DFT results

Q: What does PBEsol give for tetragonal RhSn$_2$ (I4/mcm) (+3% (110) biaxial strain)?
A: The volume per atom is 20.1 Å3/atom.
As measured, unstrained RhSn2 (I4/mcm) has a volume of 19.37 Å³/atom (diffraction).

Q: What does HSE06 give for orthorhombic Hg$_4$S$_3$Se (Pmm2)?
A: The volume per atom is 26.8 Å3/atom.

Q: What does PET-MAD-S 1.6+D3(BJ) (machine-learned potential) give for monoclinic In$_4$Se$_3$S$_3$ (Cm)?
A: The volume per atom is 24.3 Å3/atom.

Q: What does MACE-MPA-0 (machine-learned potential) give for tetragonal Cd$_2$SnPbSb$_4$ (I$\bar{4}$)?
A: The volume per atom is 36.5 Å3/atom.

Task: estimate the PBE0 result for Pb5S4Te (R-3m) (+1% biaxial strain in the (11-20) plane).
Answer: volume per atom 28.4 Å3/atom

Task: estimate the AM05 result for trigonal BaCa$_2$P$_2$ (P$\bar{3}$m1).
Answer: volume per atom 30.4 Å3/atom

Q: What does HSE06 give for tetragonal PtB (I4/mmm)?
A: The volume per atom is 13.5 Å3/atom.
Experiment gives PtB (P63/mmc) a volume of 9.91 Å³/atom (diffraction).

Q: What does LDA give for trigonal Si$_5$C (P3m1)?
A: The volume per atom is 16.1 Å3/atom.

Q: What does LDA give for monoclinic Bi$_2$TeSe$_2$ (C2/m)?
A: The volume per atom is 29.3 Å3/atom.
In the lab, Bi2TeSe2 (R-3m) shows a volume of 29.43 Å³/atom (diffraction).

Task: estimate the HSE06 result for monoclinic Co$_2$NiSi$_3$P$_6$ (C2) (-1.2% (010) biaxial strain).
Answer: volume per atom 16.1 Å3/atom

Task: estimate the PET-OMat-S (machine-learned potential) result for tetragonal TaNb$_3$Cr$_8$ (P$\bar{4}$m2).
Answer: volume per atom 14.0 Å3/atom

Task: estimate the PBEsol result for orthorhombic GaS (Pnnm).
Answer: volume per atom 22.0 Å3/atom
Experimentally, GaS (P63/mmc) has a volume of 21.57 Å³/atom (diffraction).